{"formula": "SnGeO4", "sg": "Cmmm", "case": "ε_[100] = +1.5%, uniaxial", "xc": "rigid-ion Morse (force field)", "remark": "without LO-TO splitting", "maximum zone-center phonon frequency (no LO-TO splitting) [cm-1]": 906}
{"formula": "InAl3N4", "sg": "C2/m", "xc": "MACE-MPA-0 (machine-learned potential)", "remark": "doubtful: it relaxed to a cell whose proportions differ from the given one's by over 8%", "cell volume per atom [Å³ per atom]": 11.7}
{"formula": "trigonal Se", "sg": "P3221", "case": "-2.25% uniaxial strain along [11-20]", "xc": "PBE+D3(BJ)", "remark": "without LO-TO splitting", "maximum zone-center phonon frequency (no LO-TO splitting) [cm-1]": 203, "measured": "unstrained Se (P3221): highest zone-centre phonon 237 cm⁻¹ (Raman-active A1 mode)"}
{"formula": "Mg2Zn3O5", "sg": "Imm2", "case": "(010) in-plane biaxial strain of +3%", "xc": "DFT (r2SCAN)", "E(ε) − E(0) [meV atom⁻¹]": 15.65, "mean in-plane stress σ∥ (positive = tensile) [GPa]": 7.131}